Computed values

FePt2Ni (space group P4/mmm), -1.5% uniaxial strain along [001]
functional: EAM (force field)
remark: without LO-TO splitting
highest-frequency Γ mode without LO–TO splitting: 242 cm-1

Li5InO4 (space group C2/m, #12)
functional: MACE-MPA-0+D3(BJ) (machine-learned potential)
remark: without LO-TO splitting
highest-frequency Γ mode without LO–TO splitting: 624 cm-1

BeGeSb2 (space group I-42d, #122)
functional: DFT-PBEsol
remark: without LO-TO splitting
highest-frequency Γ mode without LO–TO splitting: 502 cm-1

ZnThBr6 (space group C2/m, #12)
functional: r²SCAN+D3(BJ)
remark: without LO-TO splitting
highest-frequency Γ mode without LO–TO splitting: 197 cm-1

MgCaGe2P4 (space group I-4)
functional: DFT-r2SCAN
remark: without LO-TO splitting
highest-frequency Γ mode without LO–TO splitting: 398 cm-1

BeZn4Se3Te2 (space group Imm2, #44), -0.5% uniaxial strain parallel to [010]
functional: DFT-PBEsol
remark: without LO-TO splitting
highest-frequency Γ mode without LO–TO splitting: 484 cm-1

H4SnNI3 (space group R3, #146)
functional: DFT-r2SCAN
remark: without LO-TO splitting
highest-frequency Γ mode without LO–TO splitting: 3400 cm-1

NiTe (space group R-3m), -1% uniaxial strain along [1-100]
functional: HSE06+D3(BJ)
remark: without LO-TO splitting
highest-frequency Γ mode without LO–TO splitting: 257 cm-1

LiCaP (space group P63/mmc)
functional: PBEsol+D3
remark: without LO-TO splitting
highest-frequency Γ mode without LO–TO splitting: 495 cm-1

Nb2CSb MAX phase
functional: DFT-PBEsol
remark: without LO-TO splitting
highest-frequency Γ mode without LO–TO splitting: 617 cm-1

Fe2CoPtNi2 (space group P4mm), -2.4% biaxial strain in the (110) plane
functional: DFT-PBEsol
remark: without LO-TO splitting
highest-frequency Γ mode without LO–TO splitting: 300 cm-1

ordered Cd0.75Zn0.25S0.75Te0.25 (space group P3m1, #156), (0001) plane strained biaxially by +3%
functional: Stillinger-Weber (force field)
remark: without LO-TO splitting
highest-frequency Γ mode without LO–TO splitting: 438 cm-1

Rb2CdCl2Br2 (space group I4/mmm, #139)
functional: SOGGA
remark: without LO-TO splitting
highest-frequency Γ mode without LO–TO splitting: 245 cm-1

ordered Ga0.8Al0.2Sb (space group I-4m2, #119)
functional: PET-OMAD-S (machine-learned potential)
remark: without LO-TO splitting
highest-frequency Γ mode without LO–TO splitting: 327 cm-1

Sn3ZnO4 (space group Amm2, #38)
functional: HSE06+D3
remark: without LO-TO splitting
highest-frequency Γ mode without LO–TO splitting: 533 cm-1

RhCoAl2 (space group Fm-3m)
functional: PET-OMAD-S (machine-learned potential)
remark: without LO-TO splitting
highest-frequency Γ mode without LO–TO splitting: 344 cm-1

AuRhS2 (space group R-3m)
functional: MACE-MPA-0 (machine-learned potential)
remark: without LO-TO splitting
highest-frequency Γ mode without LO–TO splitting: 393 cm-1

wurtzite BeS (space group P63mc)
functional: SevenNet-l3i5+D3(BJ) (machine-learned potential)
remark: without LO-TO splitting
highest-frequency Γ mode without LO–TO splitting: 572 cm-1

gallium antimonate (space group P2/c, #13)
functional: DFT-r2SCAN
remark: without LO-TO splitting
highest-frequency Γ mode without LO–TO splitting: 783 cm-1

AuSbAs2 (space group I-42d, #122)
functional: DFT-r2SCAN
remark: without LO-TO splitting
highest-frequency Γ mode without LO–TO splitting: 204 cm-1

Ag6Si (space group C2/m)
functional: DFT-PBEsol
remark: without LO-TO splitting
highest-frequency Γ mode without LO–TO splitting: 275 cm-1

KBaSeCl (space group P4/mmm, #123)
functional: DFT-PBEsol
remark: without LO-TO splitting
highest-frequency Γ mode without LO–TO splitting: 158 cm-1

zinc monoxide (space group R3m, #160)
functional: DFT-PBEsol
remark: without LO-TO splitting
highest-frequency Γ mode without LO–TO splitting: 539 cm-1
observed: ZnO (P63mc): highest zone-centre phonon 551.7 cm⁻¹ (single crystal, 10 K, inelastic neutron scattering)

ordered In0.25Ga0.75P0.75As0.25 (space group Amm2, #38), +1% uniaxial strain parallel to [001]
functional: DFT-PBEsol
remark: without LO-TO splitting
highest-frequency Γ mode without LO–TO splitting: 355 cm-1